Simulation summary

Compound  Space group  System  Functional  Remark  Result  experimental value
SnSb2Te4  -  sheet  HSE06@PBE  -  computed band gap 0.9 eV  -
γ-Si3N4  Fd-3m  -  DFT-LDA  -  direction-averaged hole mass m_h (harmonic mean) 0.773 m_e  -
cubic disodium disulfide (NaS)  #221  -  PET-OMat-S (machine-learned potential)  -  formation energy per atom -0.5 eV/atom  NaS (P-62m): formation enthalpy = -48.1 kcal/mol (298 K)
tetragonal PbSn4S5  #139  +1% uniaxial strain along [001]  GGA-PBEsol  -  a 4.078 Å; c 29.16 Å; theoretical density 5.770 g/cm^3; average nearest-neighbor distance 2.855 Å; minimum first-shell distance around S 2.840 Å; longest S bond length in the first coordination shell 2.992 Å  unstrained PbSn4S5 (montesite): density = 5.66 g/cm³ (natural, massive; species status uncertain)
tetragonal VNbC2  #123  -  r²SCAN  -  density of states within about 0.2 eV of the Fermi energy 0.517 states/eV per atom; ⟨v_F⟩ 5.096 10⁵ m/s  -
monoclinic BiSbTe3  #10  +3% uniaxial strain along [010]  GGA-PBEsol  -  computed band gap 0.0 eV  -
GeSiC2  P-6m2  at 8 GPa  rev-vdW-DF2  -  volumetric strain -15.06 %  -
orthorhombic Pb3S2Se  #71  -1.5% uniaxial strain along [100]  PET-MAD-S 1.6 (machine-learned potential)  -  total energy per atom referenced to zero strain 0.985 meV atom⁻¹; stress along the uniaxial loading direction (positive for tension) -0.752 GPa  -
LaAg2In  Fm-3m  +1.5% biaxial strain in the (110) plane  GGA-PBE  -  density of states within about 0.2 eV of the Fermi energy 0.419 states/eV per atom; ⟨v_F⟩ 5.918 10⁵ m/s; total energy per atom referenced to zero strain 2.724 meV atom⁻¹; mean biaxial stress (tension positive) 1.190 GPa  -
AlGaPN  Pm  -  GGA-PBE  doubtful: it includes the strain energy of another functional's geometry  formation energy per atom -0.6 eV/atom  -
MnTe  Fm-3m  spins alternating (111) planes  HSE  -  computed band gap 0.9 eV  MnTe (NiAs type, P63/mmc): optical gap = 1.3 eV (approximate value)
tetragonal Ba3Sn2  #96  -  DFT-LDA  -  computed smallest direct gap 0.583 eV  -
monoclinic Fe2NiCu  #8  -  PET-OMat-S (machine-learned potential)  -  formation energy per atom 0.1 eV/atom  -
hexagonal RhCo  #187  -  GGA-PBEsol  -  density of states within about 0.2 eV of the Fermi energy 1.193 states/eV per atom; ⟨v_F⟩ 3.389 10⁵ m/s; DOS spin polarization near E_F -13.04 %; highest spin magnetic moment among all atomic sites 1.906 Bohr magnetons  -
tetragonal lead(II) titanate  #99  +2.4% biaxial strain in the (100) plane, other dimensions held  GGA-PBE  -  average nearest-neighbor distance 1.996 Å; minimum first-shell distance around Ti 1.734 Å; longest Ti bond length in the first coordination shell 1.734 Å  -
BiRuO3  R3m  -  GGA-PBE  -  formation energy per atom -0.8 eV/atom  -
rhombohedral Ga4I7  #166  -  r²SCAN  -  theoretical density 4.325 g/cm^3; average nearest-neighbor distance 2.787 Å; a 8.047 Å; c 47.95 Å; average distance from the I site to its first coordination shell 2.665 Å  -
Zn2PBr  -  sheet, -1.5% uniaxial strain along a shortest lattice vector  r2SCAN+D3(BJ)  doubtful  ionization energy 4.2 eV  -
monoclinic Zn2BiNbN4  #6  +1.5% biaxial strain in the (010) plane, other dimensions held  GGA-PBE  -  computed smallest direct gap 1.156 eV  -
ilmenite-type nickel titanium trioxide  -  +1.2% uniaxial strain along [1-100]  PBE+U  -  highest spin magnetic moment among all atomic sites 1.745 Bohr magnetons  unstrained NiTiO3 (R-3): ordered moment = 2.25 μB (for Ni)
monoclinic aluminum orthotantalate (AlTaO4)  #12  P-1 order with 65% unlike pairs  GGA-PBE  -  average volume per atom 13 Å3/atom  AlTaO4 (Pbcn): volume = 10.06 Å³/atom (diffraction)
orthorhombic NaCoF4  #65  -1.5% biaxial strain in the (001) plane  GGA-PBEsol  -  a 6.788 Å; lattice parameter b 7.021 Å; c 3.153 Å; theoretical density 3.490 g/cm^3; average nearest-neighbor distance 1.951 Å; minimum first-shell distance around F 1.820 Å  -
Sr2Sn2Se3Te3  Cm  -  GGA-PBE  -  formation energy per atom -0.8 eV/atom  -
orthorhombic strontium hafnium oxide (SrHfO3)  #74  -  WC  -  computed smallest direct gap 4.052 eV  SrHfO3 (Pnma): band gap = 6.1 eV (film, spectroscopic ellipsometry)